Formula  Symmetry  Case  Method  Result  measured
ordered Sn0.4Si0.6  Imm2  on the lattice of Ge2Si3  HSE06 hybrid DFT  N(E) within ~0.2 eV of EF 0.054 states/eV per atom  -
CsZn2  Imma  on the lattice of CsHg2  HSEsol+SOC  N(E) within ~0.2 eV of EF 0.463 states/eV per atom  -
Co2Al2Si  P-3m1  +2% uniaxial strain along [0001], other dimensions held  r2SCAN meta-GGA  N(E) within ~0.2 eV of EF 0.596 states/eV per atom; energy difference ΔE with respect to the unstrained lattice 4.766 meV per atom; uniaxial stress (tension positive) 5.894 GPa  -
Hf2ZrVN4  P-6m2  on the lattice of Hf2ZrTiN4  TM  N(E) within ~0.2 eV of EF 0.581 states/eV per atom  -
HfPtAgCu  I-4m2  on the lattice of HfPtPdCu  MVS  N(E) within ~0.2 eV of EF 0.408 states/eV per atom; average Fermi velocity 3.370 10⁵ m/s  -
C3GeSi6  R3m  -  DFT (PBEsol)  N(E) within ~0.2 eV of EF 0.185 states/eV per atom  -
Zr4IrCu  Cmmm  -  DFT-LDA  N(E) within ~0.2 eV of EF 0.546 states/eV per atom  -
TiAl3-type TaPd3  -  -1.5% biaxial strain in the (001) plane  r2SCAN meta-GGA  N(E) within ~0.2 eV of EF 0.327 states/eV per atom; average Fermi velocity 5.708 10⁵ m/s; energy difference ΔE with respect to the unstrained lattice 7.591 meV per atom; average in-plane normal stress (+ tensile, − compressive) -5.481 GPa  -
HfSnSe2Te2  C2/m  -  HSE06+D3(BJ)  N(E) within ~0.2 eV of EF 0.288 states/eV per atom; Voigt–Reuss–Hill shear modulus 17.14 GPa; aggregate Young's modulus Y (VRH) 44.61 GPa; νH 0.301; polycrystalline longitudinal elastic wave velocity vl 2.875 km s⁻¹; isotropic aggregate VS 1.534 km s⁻¹  -
TiGaSi  Cmcm  -2.4% biaxial strain in the (001) plane  DFT (PBEsol)  N(E) within ~0.2 eV of EF 0.490 states/eV per atom; energy difference ΔE with respect to the unstrained lattice 13.18 meV per atom; average in-plane normal stress (+ tensile, − compressive) -6.431 GPa  -
AlPt5P  P4/mmm  -  vdW-DF-C09  N(E) within ~0.2 eV of EF 0.141 states/eV per atom  -
ordered Ga0.75Al0.25P0.5Sb0.5  P3m1  -  r2SCAN meta-GGA  N(E) within ~0.2 eV of EF 0.020 states/eV per atom  -
Y3PSe2  P-3m1  on the lattice of Y3PS2  HSE06 hybrid DFT  N(E) within ~0.2 eV of EF 0.297 states/eV per atom  -
PdSe  P42/mmc  at 1.5 GPa  r2SCAN meta-GGA  N(E) within ~0.2 eV of EF 0.281 states/eV per atom; average Fermi velocity 2.418 10⁵ m/s  -
W2Cu3Zn  P4/mmm  -  HSE06 hybrid DFT  N(E) within ~0.2 eV of EF 0.338 states/eV per atom  -
AgCu2InSe4  I-42m  -  r2SCAN meta-GGA  N(E) within ~0.2 eV of EF 0.676 states/eV per atom  -
PdCuNiSn2  P3m1  -  HSE06 hybrid DFT  N(E) within ~0.2 eV of EF 0.245 states/eV per atom  -
Nb2Ir3  Immm  -  DFT-LDA  N(E) within ~0.2 eV of EF 0.870 states/eV per atom  -
ordered CuIn0.5Ga0.5SeO  Fmm2  -  r2SCAN meta-GGA  N(E) within ~0.2 eV of EF 0.214 states/eV per atom  -
In2NiCu  P4/mmm  -  HSEsol  N(E) within ~0.2 eV of EF 0.201 states/eV per atom; average Fermi velocity 11.72 10⁵ m/s  -
CoCuAl2  P4/mmm  on the lattice of TiCuAl2  LDA+SOC  N(E) within ~0.2 eV of EF 0.734 states/eV per atom; largest single-site spin moment (m_max) 0.088 Bohr magnetons; maximum absolute local orbital moment 0.010 Bohr magnetons  -
rock-salt ZrN  Fm-3m  +1.5% biaxial strain in the (111) plane  DFT-LDA  N(E) within ~0.2 eV of EF 0.321 states/eV per atom; average Fermi velocity 10.21 10⁵ m/s; direction-averaged ωp 8.820 eV; ωp (basal plane) 8.794 eV; Drude plasma energy ħω_p along the c axis 8.874 eV; (ρλ)_avg over directions 6.664 10⁻¹⁶ Ω m²  ZrN (Fm-3m): plasma energy = 8.07 eV (at room temperature, by spectroscopic ellipsometry, on an epitaxial film), plasma energy = 7.35 eV (film, 295 K, Drude-Lorentz fit to published optical spectra), plasma energy = 7.66 eV (film, 295 K, Drude-Lorentz fit to published optical spectra)
W3MoC4  Cmm2  -  HSE06 hybrid DFT  N(E) within ~0.2 eV of EF 0.115 states/eV per atom  -
CrFe4  I4/mmm  -  DFT (PBEsol)  N(E) within ~0.2 eV of EF 0.892 states/eV per atom; spin polarisation near the Fermi level 26.14 %; Voigt–Reuss–Hill shear modulus 103.1 GPa; aggregate Young's modulus Y (VRH) 268.0 GPa; C11 309.4 GPa; C12 178.1 GPa  -
SrCu4P2  R-3m  on the lattice of BaCu4P2  r2SCAN+SOC  N(E) within ~0.2 eV of EF 0.223 states/eV per atom  -
HfCrC  P3m1  -  DFT (PBEsol)  N(E) within ~0.2 eV of EF 0.924 states/eV per atom; average Fermi velocity 2.053 10⁵ m/s; spin polarisation near the Fermi level -20.09 %; C11 363.1 GPa; C12 73.55 GPa; C13 110.2 GPa  -
Sc4AsSe3  Cmmm  +1% biaxial strain in the (001) plane  r2SCAN+rVV10  N(E) within ~0.2 eV of EF 0.474 states/eV per atom; energy difference ΔE with respect to the unstrained lattice 2.038 meV per atom; average in-plane normal stress (+ tensile, − compressive) 1.610 GPa  -
anti-NiAs-type NbN  -  +1.5% uniaxial strain along [1-100]  r2SCAN meta-GGA  N(E) within ~0.2 eV of EF 0.185 states/eV per atom; average Fermi velocity 4.563 10⁵ m/s; energy difference ΔE with respect to the unstrained lattice 3.867 meV per atom; uniaxial stress (tension positive) 7.641 GPa  -
WIr  P4/mmm  -  HSE06 hybrid DFT  N(E) within ~0.2 eV of EF 0.317 states/eV per atom; average Fermi velocity 10.19 10⁵ m/s  -
Sn6SiC  P3m1  +0.75% biaxial strain in the (0001) plane  DFT (PBEsol)  N(E) within ~0.2 eV of EF 0.311 states/eV per atom; energy difference ΔE with respect to the unstrained lattice 0.926 meV per atom; average in-plane normal stress (+ tensile, − compressive) 0.697 GPa  -
VSi  P213  -  HSE12s  N(E) within ~0.2 eV of EF 0.304 states/eV per atom  -
La2PdCuGe2  P-6m2  +0.8% uniaxial strain along [1-100]  optB88-vdW  N(E) within ~0.2 eV of EF 0.587 states/eV per atom  -